HSE12 predicts that the (110) surface of Rh2Sn (Pnma) (8.4 Å film) has a calculated band gap of 0.00 eV. HSE06 gives GeBi2Te4 (I-4m2) (remark: doubtful: the k-points may have missed a band edge, or a crossing of bands) a calculated band gap of 0.20 eV. When GeBi2Te4 (alloy, R-3m) is measured, the band gap is 0.18 eV (10 K, photon-energy-dependent ARPES). r²SCAN predicts that a neutral barium interstitial in BaMg2Ag4Zn (R-3m) (32 atoms/cell) has a density of states within about 0.4 eV of the Fermi level of 0.417 states/eV per atom. HSE06 gives an yttrium dopant on a lanthanum site in LaRhBN (P4/nmm) (on 1 of 8 sublattice sites) a substitution energy of -0.07 eV. HSE03 gives Ta2Pd18In3Ga (I4/mmm) (remark: doubtful: it includes the strain energy of another functional's geometry) an energy of mixing from TaPd9Ga2 and TaPd9In2 in the I4/mmm structure of 5.461 meV/atom. PBEsol predicts that HgGa4Sb4Te (R3m) has an energy of formation of -0.12 eV per atom. HSE06 gives Hg2SiGeO6 (R-3) a calculated band gap of 2.37 eV. r2SCAN+SOC gives a (10-10) slab of YGa3Al2 (P-3m1) (3.9-Å-thick slab) a work function of 4.37 eV. HSE06 gives a neutral missing sulfur atom (3-fold site) in Sr2SiS4 (Ama2) (28 atoms/cell) a calculated widest gap near the Fermi level of 3.098 eV and a calculated gap between filled and empty levels of 3.098 eV. In the lab, Sr2SiS4 (P21/m) shows an optical gap of 4.35 eV (roughly, the onset of absorption, at an unstated temperature, by diffuse reflectance, on a powder). r2SCAN+SOC gives a (010) slab of LaRu2B2 (Fddd) (9.1-Å-thick slab) (remark: doubtful: it includes the strain energy of another functional's geometry) a surface energy of 2.01 J/m². PBEsol gives a freestanding sheet of PdSeO3 an electron affinity of 4.30 eV. r²SCAN gives a neutral In-on-Ba antisite (site 1 of 3) in Ba4In2O (P21/m) (28-atom cell) a density of states within about 0.4 eV of the Fermi level of 0.685 states/eV per atom. MGGAC predicts that a thin (11-20)-oriented layer of BaCu2Al (thickness t ≈ 13 Å (ordered-cell indices)) has a calculated band gap of 0.00 eV. HSE06 predicts that a cobalt dopant on a silver site in NaAgO (Cmme) (on 1 of 8 sublattice sites) has a calculated widest gap near the Fermi level of 1.595 eV, a calculated gap between filled and empty levels of 1.595 eV, a net spin moment of the cell of 2 μB and a largest spin moment on one atom of 2.018 μB. LDA predicts that a (100) slab of MgPb4S4Se (Imm2) (8.1-Å-thick slab) has an ionization potential of 4.60 eV. TM gives a neutral missing oxygen atom in SrTeO4 (I41/a) (24-atom host supercell, chemical potentials taken from the elemental phases) (remark: doubtful: it includes the strain energy of another functional's geometry) a defect formation energy of 1.37 eV.